When lanthanum scandium oxide (LaScO<sub>3</sub>) (space group P3m1) is calculated with DFT (PBE), the lowest optical-branch frequency at the BZ center (negative for an imaginary mode) is 124.5 1/cm, the average ε<sub>∞</sub> is 4.950, the long-wavelength refractive index n<sub>∞</sub> averaged over polarisation directions is 2.225 and the Δn (n<sub>e</sub> − n<sub>o</sub>) is -0.054. Experimentally, LaScO3 (Pnma) has a refractive index of 2.15 (film, ellipsometry at 400 nm). When potassium magnesium yttrium nitride (KMgYN<sub>2</sub>) (space group P-4m2) is calculated with TPSS, the lowest optical-branch frequency at the BZ center (negative for an imaginary mode) is 40.36 1/cm. When 2H-WSe<sub>2</sub> (+2% (0001) biaxial strain) is calculated with MACE-MPA-0+D3(BJ) (machine-learned potential), the lowest optical-branch frequency at the BZ center (negative for an imaginary mode) is 20.07 1/cm. We ran PET-OMat-S (machine-learned potential) on RuPtPd2Si4 (space group Pm) and found that its lowest optical-branch frequency at the BZ center (negative for an imaginary mode) is 77.81 1/cm. We ran r2SCAN meta-GGA on indium aluminum oxide (InAlO<sub>3</sub>) (space group R-3c) (using the YAlO<sub>3</sub> cell parameters) and found that its lowest optical-branch frequency at the BZ center (negative for an imaginary mode) is -135.2 1/cm. When lithium palladium antimonide (Li<sub>2</sub>PdSb) (space group F-43m) is calculated with DFT (PBE), the lowest optical-branch frequency at the BZ center (negative for an imaginary mode) is 125.3 1/cm. When yttrium lutetium gallium nitride (YLuGaN<sub>3</sub>) (space group P3m1) is calculated with PET-OMAD-S (machine-learned potential), the lowest optical-branch frequency at the BZ center (negative for an imaginary mode) is 76.03 1/cm. We ran PET-OMat-S (machine-learned potential) on intermetallic Cu<sub>2</sub>Al<sub>3</sub> (space group P-3m1) (-0.8% (0001) biaxial strain) and found that its lowest optical-branch frequency at the BZ center (negative for an imaginary mode) is 126.5 1/cm. We ran DFT (PBE) on Br2 O1 Sr2 (space group Cmmm) and found that its lowest optical-branch frequency at the BZ center (negative for an imaginary mode) is -30.66 1/cm. When stannite-type Ag<sub>2</sub>ZnSnS<sub>4</sub> ([110], [001] shear strain component = +1.8%) is calculated with DFT (PBE), the lowest optical-branch frequency at the BZ center (negative for an imaginary mode) is 44.62 1/cm. When cobalt oxide (Co<sub>3</sub>O<sub>4</sub>) (space group Fd-3m) (+1.5% (001) biaxial strain) is calculated with CHGNet 0.3.0 (machine-learned potential), the lowest optical-branch frequency at the BZ center (negative for an imaginary mode) is 126.2 1/cm. When Ge2 Ni3 Pd1 Si2 (space group Pm) is calculated with PET-OMat-S (machine-learned potential), the lowest optical-branch frequency at the BZ center (negative for an imaginary mode) is 111.1 1/cm. We ran PET-OMat-S (machine-learned potential) on gallium tantalum niobium nitride (Ga<sub>2</sub>TaNbN<sub>4</sub>) (space group P-6m2) and found that its lowest optical-branch frequency at the BZ center (negative for an imaginary mode) is 93.28 1/cm. We ran PET-MAD-S 1.6 (machine-learned potential) on sodium mercury phosphide (NaHgP) (space group P6<sub>3</sub>mc) and found that its lowest optical-branch frequency at the BZ center (negative for an imaginary mode) is 20.92 1/cm. We ran DFT (PBEsol) on indium arsenide (InAs) (space group P6<sub>3</sub>mc) (using the InSb cell parameters) and found that its lowest optical-branch frequency at the BZ center (negative for an imaginary mode) is 47.33 1/cm. When forsterite (Mg2SiO4) (space group Pnma) is calculated with DFT (PBEsol), the lowest optical-branch frequency at the BZ center (negative for an imaginary mode) is 98.87 1/cm, the average ε<sub>∞</sub> is 2.870 and the long-wavelength refractive index n<sub>∞</sub> averaged over polarisation directions is 1.694. In experiments on Mg2SiO4 (Pnma), the refractive index is 1.65 (orthorhombic, at 589 nm).